Formula & Symmetry & System & Theory & Result & expt. \\
\hline
Hf$_{2}$RhCu & P4/mmm & - & PET-OMAD-S (machine-learned potential) & cell volume per atom 16.7 Å^3/atom & - \\
La4Ag3Zn & P4/mmm & - & DFT-PBEsol & formation energy per atom -0.24 eV/atom & - \\
HgRb$_2$SnTe$_4$ & I-42m, No. 121 & - & DFT-PBEsol & G$_{H}$ 8.16 GPa; E$_{VRH}$ 21.18 GPa; single-crystal elastic constant C11 29.81 GPa; single-crystal elastic constant C12 11.66 GPa; single-crystal elastic constant C13 8.38 GPa & - \\
MgPtNiZn & I-4m2 & - & DFT-PBEsol & formation energy per atom -0.47 eV/atom & - \\
chalcopyrite AgGaS$_{2}$ & - & - & PET-MAD-S 1.6 (machine-learned potential) & cell volume per atom 21.5 Å^3/atom & volume 21.15 Å³/atom (diffraction) \\
KAlTe$_{2}$ & I4/mcm & - & HISS & theoretical E$_{gap}$ 2.82 eV & - \\
RbLiHgF$_{6}$ & P312 & - & DFT-PBEsol & min. optical phonon freq. at Γ (imag. as negative) -105.2 1/cm & - \\
SrZnO$_{2}$ & P3$_{1}$21 & - & DFT-PBEsol & min. optical phonon freq. at Γ (imag. as negative) 39.09 1/cm; direction-averaged optical dielectric constant 4.007; mean long-wavelength refractive index 2.002; double refraction (n$_{e}$ − n$_{o}$) 0.007 & - \\
FeCoNi$_{2}$ & P4/mmm & - & MACE-MPA-0 (machine-learned potential) & single-crystal elastic constant C44 128.5 GPa; ν (Hill average) 0.288; v$_{L}$ (polycrystal) 6.192 km s⁻¹; polycrystalline transverse sound velocity 3.376 km s⁻¹; Debye temperature (elastic) 500.9 K & - \\
Be3Zn2SeTe4 & R3m & - & PET-OMAD-S (machine-learned potential) & formation energy per atom -0.42 eV/atom & - \\
VO2F & Imma & on the lattice of TaO2F & DFT-PBEsol & theoretical smallest direct gap 0.200 eV & - \\
La$_{2}$Ni$_{2}$AsP & P$\bar{6}$m2 & - & DFT (r2SCAN) & electron-phonon resistivity at 300 K 36.0 μΩ·cm & - \\
MoNi5 & P-62m & - & EAM (force field) & B$_{0}$ 151 GPa & - \\
Y$_{4}$Si$_{3}$GeO$_{14}$ & Pm & - & hybrid DFT (HSE06) & theoretical smallest direct gap 6.550 eV & - \\
CaPdZnGe & R3m & - & r²SCAN+D3(BJ)-ATM & formation energy per atom -0.55 eV/atom & - \\
ordered W$_{0.375}$Mo$_{0.625}$ & C2 & - & HSEsol & theoretical E$_{gap}$ 0.00 eV & - \\